Simulation summary

With PBEsol, we obtain for ordered W0.25Mo0.75 in P2/m (+1.5% uniaxial deformation along [100]) a lattice constant a of 2.753 Å, a lattice constant b of 4.415 Å, a lattice constant c of 5.172 Å, a density of 12.66 g/cm³, a mean distance to the nearest neighbour of 2.704 Å and a shortest distance from Mo to its first shell of neighbours of 2.703 Å. Calculations on Mn3NiN (manganese nickel nitride) in P4/mmm (-0.5% uniaxial deformation along [110]) with PBEsol yield a lattice constant a of 3.686 Å, a lattice constant c of 3.732 Å, a density of 7.777 g/cm³, a mean distance to the nearest neighbour of 1.999 Å, a shortest distance from N to its first shell of neighbours of 1.843 Å and a longest distance from N to its first shell of neighbours of 1.866 Å. With PBE+D3(BJ), we obtain for In3GaSe2S2 in P3m1 (-2% biaxial strain in the (0001) plane) a lattice constant a of 3.807 Å, a lattice constant c of 16.50 Å, a density of 5.101 g/cm³, a mean distance to the nearest neighbour of 2.534 Å, a shortest distance from S to its first shell of neighbours of 2.517 Å and a longest distance from S to its first shell of neighbours of 2.519 Å. With r2SCAN+D3(BJ), we obtain for α-bismuth monoiodide a lattice constant a of 14.69 Å, a lattice constant b of 4.377 Å, a lattice constant c of 20.29 Å, a density of 6.852 g/cm³, a mean distance to the nearest neighbour of 3.081 Å and a β of the conventional cell of 93.31 °. With PBE+D3(BJ), we obtain for ordered MoS1.25Se0.75 in Cm ((100) plane strained biaxially by -2.4%) a lattice constant a of 25.44 Å, a lattice constant b of 3.119 Å, a lattice constant c of 5.400 Å, a density of 6.195 g/cm³, a mean distance to the nearest neighbour of 2.416 Å and a shortest distance from S to its first shell of neighbours of 2.381 Å. Calculations on rock-salt calcium telluride in Fm-3m with PBEsol yield a lattice constant a of 6.300 Å, a density of 4.455 g/cm³ and a mean distance to the nearest neighbour of 3.150 Å. Measurements on it find a = 6.363 Å (powder, X-ray diffraction) and a density of 4.33 g/cm³ (B1). Calculations on MnFePtNi9 in Amm2 (+2.4% biaxial strain in the (001) plane) with PBEsol yield a lattice constant a of 3.611 Å, a lattice constant b of 5.127 Å, a lattice constant c of 14.80 Å, a density of 10.11 g/cm³, a mean distance to the nearest neighbour of 2.431 Å and a shortest distance from Pt to its first shell of neighbours of 2.505 Å. With PBE, we obtain for SrCaTi2O6 in Cmcm ((001) plane strained biaxially by +1%) a lattice constant a of 7.865 Å, a lattice constant b of 7.876 Å, a lattice constant c of 7.756 Å, a density of 4.416 g/cm³, a mean distance to the nearest neighbour of 2.091 Å and a shortest distance from O to its first shell of neighbours of 1.967 Å. Calculations on Ca2FeP2O8 in C2/m with PBE+U yield a lattice constant a of 11.26 Å, a lattice constant b of 5.192 Å, a lattice constant c of 6.348 Å and a β of the conventional cell of 108.3 °. With r²SCAN, we obtain for ordered Hf0.25Zr0.75O2 in Amm2 ((001) plane strained biaxially by -3%) a lattice constant a of 3.485 Å, a lattice constant b of 6.968 Å, a lattice constant c of 10.59 Å, a density of 7.493 g/cm³, a mean distance to the nearest neighbour of 2.038 Å and a shortest distance from Zr to its first shell of neighbours of 2.041 Å. With PBEsol, we obtain for RbMnSb in P4/nmm ((001) plane strained biaxially by +3%) a lattice constant a of 4.702 Å, a lattice constant c of 8.299 Å, a density of 4.745 g/cm³, a mean distance to the nearest neighbour of 3.040 Å, a shortest distance from Sb to its first shell of neighbours of 2.749 Å and a longest distance from Sb to its first shell of neighbours of 2.749 Å. As measured, unstrained RbMnSb (P4/nmm) has a = 4.717 Å (powder, 9.9 K, neutron diffraction). With PBEsol, we obtain for ordered Ga0.75Al0.25As in Cm ((001) plane strained biaxially by -1%) a lattice constant a of 13.15 Å, a lattice constant b of 3.967 Å, a lattice constant c of 6.977 Å, a density of 4.960 g/cm³, a mean distance to the nearest neighbour of 2.438 Å and a shortest distance from Ga to its first shell of neighbours of 2.436 Å. With LDA, we obtain for protoenstatite (magnesium metasilicate) ((001) plane strained biaxially by -1.2%) a lattice constant a of 9.098 Å, a lattice constant b of 8.517 Å, a lattice constant c of 5.322 Å, a density of 3.234 g/cm³, a mean distance to the nearest neighbour of 1.686 Å and a shortest distance from Si to its first shell of neighbours of 1.589 Å. Measurements on MgSiO3 (Pbcn) find a = 9.257, b = 8.739, c = 5.319 Å (298 K, diffraction, on the paper's own axes). Measurements on unstrained MgSiO3 (protoenstatite, Pbcn) find a density of 3.101 g/cm³ (X-ray density). With PBE, we obtain for ZrCS in C2/m ((001) plane strained biaxially by +1%) a lattice constant a of 8.104 Å, a lattice constant b of 3.616 Å, a lattice constant c of 6.712 Å, a density of 4.880 g/cm³, a mean distance to the nearest neighbour of 1.923 Å and a shortest distance from Zr to its first shell of neighbours of 2.306 Å. With PBEsol, we obtain for CrFe4B2Si in I4/mcm a lattice constant a of 5.517 Å, a lattice constant c of 10.04 Å, a density of 7.066 g/cm³, a mean distance to the nearest neighbour of 2.093 Å, a shortest distance from Fe to its first shell of neighbours of 2.106 Å and a longest distance from Fe to its first shell of neighbours of 2.143 Å. With PBE+U, we obtain for EuFe4Co5Ge4 in I4/mcm a lattice constant a of 8.083 Å and a lattice constant c of 11.78 Å. Calculations on TaW2MoSe8 in Pmm2 with PBE+D3(BJ) yield a lattice constant a of 3.318 Å, a lattice constant b of 12.66 Å, a lattice constant c of 5.752 Å, a density of 8.774 g/cm³, a mean distance to the nearest neighbour of 2.542 Å and a shortest distance from Mo to its first shell of neighbours of 2.537 Å. With PBE, we obtain for C40 VSi2 in P6222 a lattice constant a of 4.567 Å, a lattice constant c of 6.363 Å, a density of 4.642 g/cm³, a mean distance to the nearest neighbour of 2.489 Å and a shortest distance from V to another atom of 2.506 Å. Measurements on it find a = 4.571, c = 6.372 Å and a density of 4.63 g/cm³ (C40). With PBEsol, we obtain for a sheet of SbVN2Cl2 a lattice constant a of 3.483 Å, a mean distance to the nearest neighbour of 2.234 Å, a height between the outermost atoms of 6.195 Å, a shortest distance from Cl to its first shell of neighbours of 2.593 Å and a longest distance from Cl to its first shell of neighbours of 2.840 Å. With r²SCAN, we obtain for Ti2TaNbRu4 in P4/mmm (+2% uniaxial deformation along [110]) a lattice constant a of 4.435 Å, a lattice constant c of 6.190 Å, a density of 10.56 g/cm³, a mean distance to the nearest neighbour of 2.701 Å, a shortest distance from Ti to its first shell of neighbours of 2.699 Å and a longest distance from Ti to its first shell of neighbours of 2.709 Å. With PBE, we obtain for ordered W0.5Mo0.5N in Pmm2 ((010) plane strained biaxially by +1%) a lattice constant a of 2.901 Å, a lattice constant b of 2.863 Å, a lattice constant c of 5.030 Å, a density of 12.24 g/cm³, a mean distance to the nearest neighbour of 2.185 Å and a shortest distance from Mo to its first shell of neighbours of 2.200 Å. Calculations on CrN (chromium mononitride) in I4/mmm (+1% uniaxial deformation along [001]) with PBEsol yield a lattice constant a of 2.880 Å, a lattice constant c of 4.100 Å, a density of 6.445 g/cm³, a mean distance to the nearest neighbour of 2.037 Å, a shortest distance from Cr to its first shell of neighbours of 2.037 Å and a longest distance from Cr to its first shell of neighbours of 2.050 Å. In experiments on unstrained CrN (fcc, Fm-3m), the density is 6.14 g/cm³. With PBE, we obtain for Zr3GeO8 in I-42m a lattice constant a of 5.043 Å, a lattice constant c of 10.57 Å, a density of 5.859 g/cm³, a mean distance to the nearest neighbour of 1.959 Å, a shortest distance from O to its first shell of neighbours of 1.797 Å and a longest distance from O to its first shell of neighbours of 2.198 Å. In the lab, it shows a = 5.005, c = 10.55 Å (neutron diffraction). With r²SCAN, we obtain for ordered CdS0.5Se0.5 in P-6m2 ((0001) plane strained biaxially by -1.2%) a lattice constant a of 3.886 Å, a lattice constant c of 6.629 Å, a density of 6.434 g/cm³, a mean distance to the nearest neighbour of 2.774 Å, a shortest distance from Cd to its first shell of neighbours of 2.759 Å and a longest distance from Cd to its first shell of neighbours of 3.417 Å. With PBEsol, we obtain for ordered Si0.5Ge0.5 in Pmma ((010) plane strained biaxially by +1%) a lattice constant a of 3.966 Å, a lattice constant b of 3.916 Å, a lattice constant c of 5.609 Å, a density of 3.840 g/cm³, a mean distance to the nearest neighbour of 2.401 Å and a shortest distance from Si to its first shell of neighbours of 2.388 Å. Calculations on CoNi2TeO6 in R3 ((0001) plane strained biaxially by -1.5%) with PBE yield a lattice constant a of 5.087 Å, a lattice constant c of 14.19 Å, a density of 6.265 g/cm³, a mean distance to the nearest neighbour of 2.001 Å, a shortest distance from Te to its first shell of neighbours of 2.000 Å and a longest distance from Te to its first shell of neighbours of 2.024 Å. With rev-vdW-DF2, we obtain for CdSnO2 in P21/m a lattice constant a of 5.108 Å, a lattice constant b of 3.551 Å, a lattice constant c of 7.788 Å, a density of 6.295 g/cm³, a mean distance to the nearest neighbour of 2.140 Å and a β of the conventional cell of 100.7 °. Calculations on a sheet of ordered GaTe0.5Se0.5 with PBEsol yield a lattice constant a of 3.907 Å, a mean distance to the nearest neighbour of 2.504 Å, a height between the outermost atoms of 4.893 Å, a shortest distance from Se to its first shell of neighbours of 2.515 Å and a longest distance from Se to its first shell of neighbours of 2.515 Å. Calculations on HfTiNbN3 in I4mm (-0.5% uniaxial deformation along [110]) with PBEsol yield a lattice constant a of 3.091 Å, a lattice constant c of 13.19 Å, a density of 9.522 g/cm³, a mean distance to the nearest neighbour of 2.124 Å, a shortest distance from N to its first shell of neighbours of 2.095 Å and a longest distance from N to its first shell of neighbours of 2.334 Å. With PBE, we obtain for TiMnSn4 in P6222 a lattice constant a of 5.638 Å and a lattice constant c of 14.13 Å. In the lab, it shows a = 5.554, c = 14.033 Å. With PBEsol, we obtain for HfTi3N2 in Amm2 (-0.5% uniaxial strain along [010]) a lattice constant a of 3.068 Å, a lattice constant b of 6.915 Å, a lattice constant c of 7.217 Å, a density of 7.594 g/cm³, a mean distance to the nearest neighbour of 2.088 Å and a shortest distance from N to its first shell of neighbours of 2.070 Å. With PBE, we obtain for AgIn in P4mm (P4mm starting geometry) a lattice constant a of 3.137 Å, a lattice constant c of 13.21 Å, a density of 8.533 g/cm³, a mean distance to the nearest neighbour of 3.032 Å and a shortest distance from Ag to another atom of 2.928 Å.